Calculated properties

Q: What does DFT (r2SCAN) give for In₂AlGa₅P₆As₂ [Pm] (keeping the In₂AlGa₅P₆Sb₂ lattice)?
A: The computed minimum vertical band gap is 0.909 eV.

Task: estimate the hybrid DFT (HSE06) result for Cd4SnSe5 [I-4] (on the lattice of Cd4ZnSe5).
Answer: computed minimum vertical band gap 1.903 eV and hole eff. mass (directional harmonic avg.) 4.118 m0

Q: What does hybrid DFT (HSE06) give for YAgSe2 [C2/m] (+1.5% biaxial strain in the (100) plane)?
A: The computed minimum vertical band gap is 2.794 eV.

Q: What does hybrid DFT (HSE06) give for zircon-type hafnium(IV) silicate (+1% biaxial strain parallel to (001))?
A: The computed minimum vertical band gap is 7.527 eV, the E_strain is 2.511 meV per atom and the avg. in-plane stress (+ = tension) is 4.040 GPa.

Q: What does EV93 give for C₄H₆N₆O₃ [C2/c]?
A: The computed minimum vertical band gap is 2.296 eV.

Task: estimate the B1WC result for CaPS₃ [R3̄] (uniaxially strained by +4.5% along [11̄00]).
Answer: computed minimum vertical band gap 3.848 eV

Task: estimate the MS2 result for Cs₂LiRhF₆ [Fm3̄m].
Answer: computed minimum vertical band gap 2.637 eV

Task: estimate the hybrid DFT (HSE06) result for Cd₈SeTe₇ [Fmm2].
Answer: computed minimum vertical band gap 1.465 eV

Task: estimate the r2SCAN+rVV10 result for C₂H₆Se₆ [P2₁/c].
Answer: computed minimum vertical band gap 0.638 eV

Q: What does DFT (LDA) give for carbon diselenide [P4₂/mnm]?
A: The computed minimum vertical band gap is 2.514 eV.

Q: What does evGW0@r2SCAN give for Cs₃H₂F [P3̄m1]?
A: The computed minimum vertical band gap is 5.657 eV and the median of the optical transition energies is 14.07 eV.

Q: What does r2SCAN0 give for zinc selenogallate [Fd3̄m] (uniaxially strained by -3% along [110])?
A: The computed minimum vertical band gap is 2.303 eV.
In experiments on unstrained ZnGa2Se4 (defective stannite, I-42m), the band gap is 2.44 eV (single crystal, 0 K, temperature-dependent optical absorption).

Task: estimate the hybrid DFT (HSE06) result for MgZnS2 [P3m1].
Answer: computed minimum vertical band gap 3.622 eV and hole eff. mass (directional harmonic avg.) 0.536 m0

Q: What does hybrid DFT (HSE06) give for 2H-CuAlO2 [P63/mmc] (+1.5% biaxial strain in the (10-10) plane)?
A: The computed minimum vertical band gap is 3.970 eV, the E_strain is 6.313 meV per atom and the avg. in-plane stress (+ = tension) is 6.856 GPa.

Task: estimate the MS0 result for Sc₃GaSe₃S₃ [R3].
Answer: computed minimum vertical band gap 1.840 eV

Task: estimate the DFT (LDA) result for C₆H₁₂Se₂ [P1̄] (under 0.5 GPa).
Answer: computed minimum vertical band gap 1.851 eV

Q: What does hybrid DFT (HSE06) give for Tl₄O₅Te [I4/m]?
A: The computed minimum vertical band gap is 2.042 eV.

Q: What does DD-PBE0 give for C20H28O4 [P-1]?
A: The computed minimum vertical band gap is 5.785 eV.

Task: estimate the DFT-PBEsol result for ZrSnSi₂O₈ [I4̄] (+3% biaxial strain parallel to (001)).
Answer: computed minimum vertical band gap 2.642 eV

Q: What does WC give for Cu₂HgTiS₄ [I4̄2m]?
A: The computed minimum vertical band gap is 0.584 eV.

Task: estimate the SCAN+rVV10 result for Ba₃MoO₆ [C2/m].
Answer: computed minimum vertical band gap 2.810 eV

Task: estimate the DFT (r2SCAN) result for LaAgSbF [P4/nmm] (uniaxial ε_[001] = -3%, ε⊥ = 0) (remark: doubtful: the gap is so narrow that the bands may be crossed or inverted).
Answer: computed minimum vertical band gap 0.116 eV

Task: estimate the hybrid DFT (HSE06) result for CsPbInBr₅Cl [P1].
Answer: computed minimum vertical band gap 3.908 eV

Q: What does vdW-DF-cx give for PSF3 [Pmn21]?
A: The computed minimum vertical band gap is 5.256 eV.

Task: estimate the HSE06+D3 result for Al₆TeSe₂S₃ [P3m1] (keeping the Ga₆TeSe₂S₃ lattice).
Answer: computed minimum vertical band gap 2.060 eV and median of the optical transition energies 6.305 eV

Q: What does hybrid DFT (HSE06) give for 2H-barium nickel trioxide [P6₃/mmc] (-2% biaxial strain parallel to (112̄0))?
A: The computed minimum vertical band gap is 3.216 eV, the E_strain is 8.263 meV per atom and the avg. in-plane stress (+ = tension) is -4.917 GPa.

Q: What does evGW@r2SCAN give for Ba₃SrTaNbO₉ [P3m1] (+3% biaxial strain in (0001), no Poisson relaxation)?
A: The computed minimum vertical band gap is 5.467 eV.

Task: estimate the AM05 result for Li2BaSiSTeSe2 [Cm].
Answer: computed minimum vertical band gap 1.756 eV

Q: What does hybrid DFT (HSE06) give for Ba₂AsBr [R3̄m]?
A: The computed minimum vertical band gap is 1.904 eV, the G_Hill is 14.64 GPa, the VRH-averaged elastic modulus E is 36.92 GPa, the C11 is 51.08 GPa, the C12 is 16.11 GPa and the C13 is 16.34 GPa.

Q: What does MS1 give for InGaTeS₅ [P1]?
A: The computed minimum vertical band gap is 2.269 eV.

Task: estimate the LC-ωPBE result for BaSr₃O₄ [Pm3̄m].
Answer: computed minimum vertical band gap 9.265 eV

Task: estimate the DD-r2SCANH result for CsHBr₂ [I4/mcm].
Answer: computed minimum vertical band gap 7.340 eV